DFT results

- AlZnAuTi (F-43m): r²SCAN+SOC formation energy per atom -0.31 eV/atom
- Ti3Mo3AgAl (R3): DFT (r2SCAN) formation energy per atom -0.07 eV/atom
- Sb3Al3N2As4 (P3m1): hybrid DFT (HSE06) N(E) within ~0.4 eV of EF 0.290 states/eV per atom
- MoP (P-6m2): DFT (PBEsol) N(E) within ~0.4 eV of EF 0.402 states/eV per atom, G_Hill 145.0 GPa, Young's modulus (Voigt–Reuss–Hill average) 361.6 GPa, elastic tensor component C11 365.1 GPa, elastic tensor component C12 133.6 GPa, elastic tensor component C13 167.0 GPa
- SnLiKS2 (C2/m), at 4 GPa: DD-RSH-CAM calculated minimum direct band gap 3.162 eV
- LaPdAg2 (R3m): r²SCAN+D3(BJ)-ATM formation energy per atom -0.37 eV/atom
- HgNaKTe2 (I-4m2): DFT (r2SCAN) hole conductivity effective mass (directional harmonic mean) 0.180 m_0
- ZnInTi2 (P4/mmm): DFT (PBEsol) formation energy per atom -0.21 eV/atom
- GaSbO3 (R3m), at 1.5 GPa: SG4 V/N 12.3 Å3/atom
- CuZnBa2P2 (P-6m2): DFT (LDA) V/N 22.5 Å3/atom
- PtCa2Se (P4/mmm): hybrid DFT (HSE06) calculated minimum direct band gap 1.565 eV, hole conductivity effective mass (directional harmonic mean) 0.268 m_0
- Ti4NbWAl6 (C2/m): hybrid DFT (HSE06) (remark: without LO-TO splitting) highest phonon wavenumber at q = 0 (without LO–TO splitting) 344 1/cm
- cadmium diarsenide (I4122), +1.6% [001] uniaxial strain: DFT (LDA) V/N 24.0 Å3/atom
- scandium monotelluride (P4/nmm): OFR2 N(E) within ~0.2 eV of EF 0.629 states/eV per atom, mean magnitude of the group velocity on the Fermi surface 3.982 10⁵ m/s
- Al3CoPt2 (P4/mmm), -0.75% [110] uniaxial strain: PET-OMAD-S (machine-learned potential) wavenumber of the lowest-lying optical phonon at the Brillouin zone centre (negative if imaginary) 55.12 1/cm
- BiRh2Ti2As (P-4m2): LDA (VWN) (remark: doubtful) electron effective mass 0.67 m_0
- NiV3Ta2 (R-3m): DFT (PBEsol) wavenumber of the lowest-lying optical phonon at the Brillouin zone centre (negative if imaginary) 131.4 1/cm
- PtCu3 (R-3m): DFT (r2SCAN) (remark: without LO-TO splitting) highest phonon wavenumber at q = 0 (without LO–TO splitting) 253 1/cm
- Mo2NbHf (Pm): PET-OMat-S (machine-learned potential) (remark: without LO-TO splitting) highest phonon wavenumber at q = 0 (without LO–TO splitting) 210 1/cm
- mercury(II) iodide (Cmc21), at 2 GPa: PBEsol+D3(BJ) (remark: doubtful) V/N 30.9 Å3/atom [measured: HgI2 (Cmc21) at ambient pressure: volume 40.75 Å³/atom (diffraction)]
- AlGaNiAg (P4mm): hybrid DFT (HSE06) N(E) within ~0.2 eV of EF 0.182 states/eV per atom, mean magnitude of the group velocity on the Fermi surface 12.51 10⁵ m/s, G_Hill 40.53 GPa, Young's modulus (Voigt–Reuss–Hill average) 108.7 GPa, elastic tensor component C11 187.3 GPa, elastic tensor component C12 76.42 GPa
- Zr4SeS (P-6m2): DFT (PBEsol) elastic tensor component C44 77.91 GPa, Drude plasma energy ħω_p averaged over directions 2.389 eV, in-plane Drude plasma frequency 2.480 eV, bare c-axis plasma frequency ωp,c 2.195 eV, directionally averaged resistivity–mean free path product 26.32 10⁻¹⁶ Ω m², resistivity–mean free path product in the basal plane 24.36 10⁻¹⁶ Ω m²
- Pb8SSe3Te4 (R-3m): DFT (PBEsol) wavenumber of the lowest-lying optical phonon at the Brillouin zone centre (negative if imaginary) 22.69 1/cm, average κL at 300 K 1.166 W/(m K), κ_lat ⊥ c at 300 K 1.096 W/(m K), lattice thermal conductivity parallel to c (300 K) 1.306 W/(m K), isotopically pure lattice thermal conductivity κ_pure at 300 K, averaged over x, y and z 1.169 W/(m K)
- Hf2SnGeO8 (C222): DFT (r2SCAN) average distance from Ge to its 6 nearest neighbors 1.924 Å